RbNaMgO2 in C2/c, monoclinic; SevenNet-l3i5 (machine-learned potential); energy of formation: -1.7 eV/atom
Ga6NP2As3 in Pm, S substituting for N, 1 in 4; r2SCAN meta-GGA; lattice constant a: 6.666 Å; lattice constant b: 3.874 Å; lattice constant c: 9.402 Å; mean distance from the doped site to its 4 nearest neighbours: 2.530 Å; change in volume per atom: 2.459 %
YPdAuIn(110) surface in F-43m, cubic, slab thickness = 4.8 Å; r2SCAN meta-GGA; surface energy: 1.0 J/m2
paratellurite (TeO2), Pd_Te, on 1 of 8 sublattice sites; DFT-LDA; calculated widest gap near the Fermi level: 1.457 eV; calculated gap between filled and empty levels: 0.704 eV; vs experiment: undoped TeO2 (α, P41212): optical gap = 3.75 eV
Zr2Pd3NiAl2(11-20) surface in P3m1, trigonal, slab thickness = 4.2 Å; r²SCAN+rVV10; density of states within about 0.2 eV of the Fermi level: 0.761 states/eV per atom
Nb5Al in Cmmm; r2SCAN meta-GGA; volume: 18 Å³/atom
Ba4Ni4SiGe7 in Cm; HSE06 hybrid DFT; calculated band gap: 0.0 eV
TaPt8 in I4/mmm, (110) surface, 11.8 Å film; HSE06 hybrid DFT; calculated band gap: 0.0 eV
Y5Sc3C2N2S4 in Cm, monoclinic; HSE06 hybrid DFT; energy of formation: -1.8 eV/atom
Fr4TlF5 in I4, tetragonal, neutral V_F (5-fold site), 40-atom cell, chemical potentials of the pure elements; r2SCAN meta-GGA; defect formation energy: 5.2 eV
Ta2Nb3C2N3 in P3m1, neutral Nb vacancy (site 2 of 3), 40-atom cell; HSE06 hybrid DFT; density of states within about 0.4 eV of the Fermi level: 0.310 states/eV per atom
ZrNi2Si2 in Fmmm, orthorhombic; SG4; volume: 13 Å³/atom; vs experiment: ZrNi2Si2 (I4/mmm): volume = 13.61 Å³/atom (diffraction)
Sc2InN, (10-10)-oriented film, film thickness ~14 Å, plane indexed on the ordered lattice; HSE06 hybrid DFT; work function: 3.4 eV
MgZrZn2, (110)-oriented film, ~12 Å thick, outermost Mg replaced by Hf; SOGGA; work function: 4.2 eV
Na2TaVSe4 in P-6m2, (11-20) surface, 8.6 Å film; optPBE-vdW; largest spin moment on one atom: 2.158 μB
B1 ZnO(110) surface, slab thickness = 9.1 Å; DFT (PBEsol); calculated band gap: 0.0 eV; vs experiment: bulk ZnO (P63mc): band gap = 3.3 eV (298 K)